Calculated properties

formula & space group & system & functional & calculated band gap [eV] & observed \\
\hline
titania-II & - & -3% uniaxial strain along [010], other dimensions held & DFT-HSE06 & 4.17 & TiO2 (Pbcn): band gap 3.18 eV (powder, nanostructure, valence-loss EELS and UV-VIS diffuse reflectance) \\
ordered SnSe$_{0.4}$Te$_{0.6}$ & R$\bar{3}$m, No. 166 & +2.4% uniaxial strain along [0001], other dimensions held & DFT (LDA) & 0.00 & - \\